Computed values

## tetragonal BeCdGe$_{2}$P$_{4}$ (space group I$\bar{4}$)
DFT (PBEsol) results
remark: doubtful
mean high-frequency relative permittivity: 12.03
static refractive index n(0) averaged over directions: 3.468

## tetragonal ordered Ba$_{0.5}$Ca$_{0.5}$Eu$_{2}$ (space group P4/mmm)
DFT (r2SCAN) results
theoretical bandgap: 0.0 eV

## tetragonal MoCuAl$_{2}$ (space group P4/mmm)
SevenNet-l3i5 (machine-learned potential) results
remark: without LO-TO splitting
ω$_{max}$(Γ): 343 cm⁻¹

## tetragonal Cs$_{2}$PdH$_{4}$ (space group P4$_{2}$/mnm), +2.4% [001] uniaxial strain
DFT (r2SCAN) results
mean lateral strain ε$_{lat}$: -0.649 %

## trigonal ZrTi$_{4}$VN$_{6}$ (space group P3m1)
DFT (PBEsol) results
remark: without LO-TO splitting
ω$_{max}$(Γ): 602 cm⁻¹

## rhombohedral CsTaO$_{3}$ (space group R$\bar{3}$)
DFT (r2SCAN) results
average electron effective mass: 0.98 m_0

## CaAuCuSi2 (space group I-4m2)
DFT (r2SCAN) results
room-temperature resistivity: 10 μΩ cm

## tetragonal CoPtSi$_{4}$ (space group P4/mmm), 9 GPa
DFT (r2SCAN) results
average volume per atom: 13 Å^3/atom

## rhombohedral BaCaCuGa (space group R3m)
SOGGA11 results
average volume per atom: 38 Å^3/atom

## Sc6Pt4AlGa (space group C2/m)
hybrid DFT (HSE06) results
formation enthalpy: -1.2 eV/atom

## monoclinic MgV$_{2}$Te$_{4}$ (space group C2/m)
DFT (LDA) results
maximum atom-resolved spin moment: 1.922 μ_B

## tetragonal Cs$_{2}$TaOCl$_{5}$ (space group I4mm)
TM results
theoretical minimum direct band gap: 2.797 eV

## tetragonal La$_{2}$O$_{2}$Te (space group I4/mmm), +0.75% [110] uniaxial strain
DFT (PBEsol) results
softest optical mode frequency at q = 0 (negative if unstable): 73.07 cm⁻¹
orientation-averaged phonon thermal conductivity at 300 K: 7.985 W/(m·K)
κ$_{L}$ perpendicular to c at 300 K: 9.922 W/(m·K)
lattice thermal conductivity parallel to c (300 K): 4.111 W/(m·K)
mean κ$_{lat}$ of the monoisotopic crystal at T = 300 K: 8.204 W/(m·K)

## cubic Y$_{3}$FeSb (space group Pm$\bar{3}$m)
hybrid DFT (HSE06) results
formation enthalpy: 0.0 eV/atom

## SrPt5 (space group P6/mmm), +1.2% biaxial strain in the (10-10) plane
hybrid DFT (HSE06) results
remark: without LO-TO splitting
ω$_{max}$(Γ): 211 cm⁻¹

## NaBiW2O8 (space group I-4)
DFT (PBEsol) results
remark: without LO-TO splitting
ω$_{max}$(Γ): 898 cm⁻¹
expt.: NaBiW2O8 (alloy, I41/a): highest zone-centre phonon = 910 cm⁻¹ (Raman)

## Sr2PdTeO6 (space group C2/m)
PET-OMAD-S (machine-learned potential) results
VRH shear modulus G: 41.88 GPa
E$_{Hill}$: 111.7 GPa
Poisson's ratio ν$_{H}$ in the Hill approximation: 0.333
speed of sound (longitudinal, polycrystalline): 5.282 km/s
S-wave velocity of the polycrystalline material: 2.642 km/s
θ$_{D}$^el: 366.2 K

## trigonal Ga$_{3}$AlN$_{3}$P (space group P3m1)
DFT (LDA) results
average volume per atom: 13 Å^3/atom

## Mg2Rh (space group P-3m1)
PET-OMat-S (machine-learned potential) results
softest optical mode frequency at q = 0 (negative if unstable): 92.65 cm⁻¹

## 3R-MoSSe
HSE06+D3(BJ) results
theoretical bandgap: 1.1 eV
expt.: MoSSe (P3m1): optical gap = 1.68 eV (film, 1 layer, photoluminescence)

## orthorhombic NbMo$_{5}$ (space group Cmmm)
WC results
electronic density of states near the Fermi level (within about 0.2 eV): 0.545 states/eV per atom

## CsKPdICl3 (space group Pm)
HISS results
remark: doubtful
hole effective mass (harmonic mean over directions): 1.552 m_0

## trigonal CaSr$_{2}$As$_{2}$ (space group P$\bar{3}$m1)
DFT (PBEsol) results
softest optical mode frequency at q = 0 (negative if unstable): 88.20 cm⁻¹

## rhombohedral Ga$_{2}$Al$_{2}$BSb$_{5}$ (space group R3m)
DFT (LDA) results
average volume per atom: 26 Å^3/atom